Calculated properties

formula & symmetry & functional & formation enthalpy [eV/atom] & experimental value \\
\hline
AgPdCrF6 & R3, no. 146 & GGA-PBE & -1.74 & - \\
HfSnSe3 & Pnma & r²SCAN+rVV10 & -1.12 & - \\
LiMnCrBr6 & R3, no. 146 & r²SCAN & -1.22 & - \\
CsScBr3 & P6_3/mmc, no. 194 & r²SCAN & -1.94 & - \\
SbF3 & Ama2, no. 40 & PBE+D3 & -2.32 & formation enthalpy -916 kJ/mol (298 K) \\
Th2Pt5In4 & R3m & r²SCAN & -0.93 & - \\
tetragonal LaOF & P4/nmm & r²SCAN0 & -4.26 & LaOF (R-3m): formation enthalpy -1211 kJ/mol (powder, 298 K, oxide melt drop solution calorimetry) \\
Mn2Fe & P-3m1, no. 164 & r²SCAN & 0.07 & - \\